Measurements on BaGe (Cmcm) find a volume of 32.45 Å³/atom (diffraction). According to PET-OMat-S (machine-learned potential), BaGe (Cmcm) has a volume of 34.1 Å³ per atom.
At the GGA-PBE level, FeMn12Sr (No. 226) shows a volume of 12.5 Å³ per atom.